Computed values

Experimentally, ZnS (P63mc) has a band gap of 3.89 eV (2H).
Task: estimate the r2SCAN+D3(BJ) result for wurtzite zinc sulfide (P6_3mc, hexagonal).
Answer: computed smallest direct gap 2.881 eV

Q: What does HSE06+BSE give for ordered Ge0.5Si0.5O2 (Fdd2, orthorhombic) (-1.5% uniaxial strain parallel to [001])?
A: The binding energy of the lowest direct exciton is 1.294 eV and the refractive index at 589 nm with excitons is 1.618.

Task: estimate the PBEsol+DMFT result for ZrNiGe (Pnma, orthorhombic).
Answer: computed band gap 0.0 eV

Q: What does DFT-PBEsol give for KNaBeGeF6 (R3, rhombohedral)?
A: The formation energy is -2.7 eV/atom.

Task: estimate the DFT (r2SCAN) result for gamma-TaNO ((100)-plane biaxial strain: +0.8%) (remark: doubtful).
Answer: hole mass (harmonic mean over directions) 1.186 m_e

Q: What does DFT (LDA) give for Sc3GeN (Pm-3m, cubic) (at 12 gigapascals)?
A: The volume is 14 Å³/atom.

In the lab, WSSe (alloy, P63/mmc) shows an optical gap of 1.77 eV (1 layer, micro-photoluminescence peak).
Task: estimate the DFT (LDA) result for 2H-WSSe.
Answer: computed smallest direct gap 1.660 eV

Q: What does GLLB-SC give for Sr2SiGeH12 (R-3m, rhombohedral)?
A: The mean electron effective mass is 0.35 m_e.